Simulation summary

Within HSE, Cs₂MnSnTe₄ (Fddd) is found to have a calculated Eg (direct) of 1.67 eV. Within HSE, CuScSrTe₃ (Cmcm) is found to have a calculated Eg (direct) of 1.24 eV. Within HSE, O₂Pr₂Te (I4/mmm) (remark: 4f levels left out) is found to have a calculated Eg (direct) of 2.97 eV and a calculated Eg (with SOC) of 2.23 eV. When it is measured, the optical gap is 2.6 eV (roughly, at an unstated temperature, from a diffuse-reflectance Tauc plot, on a powder). AgCdO2 (P-1) was studied in HSE, where its calculated Eg (direct) equals 1.94 eV, its calculated Eg (with SOC) equals 1.46 eV, its crystal density equals 7.24 g/cc and its energy above the lowest-energy combination of other phases equals 92 meV atom⁻¹. Within HSE06+D3, defect chalcopyrite CdIn₂Te₄ is found to have a calculated Eg (direct) of 1.72 eV, a crystal density of 6.03 g/cc and an energy above the lowest-energy combination of other phases of -19 meV atom⁻¹. Experiment gives it a smallest direct gap of 1.25 eV (293 K, unpolarized, optical absorption) and a density of 5.9 g/cm³ (defect chalcopyrite). ilmenite-type ZnGeO3 (R-3) was studied in r²SCANh, where its calculated Eg (direct) equals 4.45 eV, its crystal density equals 6.33 g/cc and its energy above the lowest-energy combination of other phases equals 17 meV atom⁻¹. Within HSE, Mg₆O₈Ti (Fm-3m) is found to have a calculated Eg (direct) of 5.51 eV. CdNaS₃Sb (C2/c) was studied in HSE, where its calculated Eg (direct) equals 2.61 eV and its calculated Eg (with SOC) equals 2.38 eV. BiCa₂F (P2₁/c) was studied in HSE, where its calculated Eg (direct) equals 1.47 eV, its crystal density equals 4.82 g/cc and its energy above the lowest-energy combination of other phases equals 24 meV atom⁻¹. Li3BiS3 (P-31m) was studied in HSE, where its calculated Eg (direct) equals 2.75 eV and its calculated Eg (with SOC) equals 1.83 eV. Al₂BiP (I-42d) was studied in HSE06+D3, where its calculated Eg (direct) equals 1.41 eV, its crystal density equals 4.99 g/cc and its energy above the lowest-energy combination of other phases equals 83 meV atom⁻¹. Within HSE, CuInMgTe₃ (I-42d) is found to have a calculated Eg (direct) of 1.50 eV. CuIn3P2S2 (Fmm2) was studied in HSE, where its calculated Eg (direct) equals 0.97 eV. Within r²SCANh, AgTe₂Y (P-42₁m) is found to have a calculated Eg (direct) of 1.64 eV, a calculated Eg (with SOC) of 1.56 eV, a crystal density of 6.27 g/cc and an energy above the lowest-energy combination of other phases of -2 meV atom⁻¹. Experimentally, it has a density of 6.45 g/cm³ (tetragonal, AgGdTe2 type, X-ray). ordered In₀.₅Al₀.₅N (P3m1) was studied in HSE, where its calculated Eg (direct) equals 2.16 eV, its calculated Eg (with SOC) equals 2.15 eV, its crystal density equals 5.49 g/cc and its energy above the lowest-energy combination of other phases equals 166 meV atom⁻¹. Experiment gives In0.5Al0.5N (alloy, wurtzite, P63mc) an optical gap of 2.56 eV (film, sputtered on sapphire, degenerate n-type 10^20-10^21 cm-3, Burstein-Moss shifted). BaSrMgWO6 (F-43m) was studied in HSE, where its calculated Eg (direct) equals 4.40 eV. Ag₂GaSe₄Tl (I-4) was studied in HSE, where its calculated Eg (direct) equals 0.65 eV and its calculated Eg (with SOC) equals 0.58 eV. rhombohedral AlBiO₃ (R3c) was studied in HSE, where its calculated Eg (direct) equals 4.22 eV, its calculated Eg (with SOC) equals 3.82 eV, its crystal density equals 8.49 g/cc and its energy above the lowest-energy combination of other phases equals 70 meV atom⁻¹. In the lab, it shows a density of 8.201 g/cm³ (perovskite, from unit-cell volume). ordered Mg₀.₂₅Hg₀.₅Cd₀.₂₅S (I-42m) was studied in HSE, where its calculated Eg (direct) equals 1.73 eV. hexagonal Li₂O₂ was studied in HSE, where its calculated Eg (direct) equals 4.44 eV. Measurements on it find an optical gap of 3.0 eV (powder, 295 K, UV/Vis diffuse reflectance). Within HSE, CdCu₂GeSTe₃ (Cm) is found to have a calculated Eg (direct) of 0.78 eV. ordered Cd₀.₅Zn₀.₅Se₀.₅S₀.₅ (R3m) was studied in r²SCAN+rVV10, where its calculated Eg (direct) equals 1.63 eV. In experiments on Cd0.5Zn0.5Se0.5S0.5 (wurtzite, P63mc), the band gap is 2.45 eV (film, 300 K, optical transmission). Within HSE, AgPS (Pnma) is found to have a calculated Eg (direct) of 1.08 eV. Within HSE, Cd2ZrO4 (C2/m) is found to have a calculated Eg (direct) of 3.46 eV and a calculated Eg (with SOC) of 3.40 eV.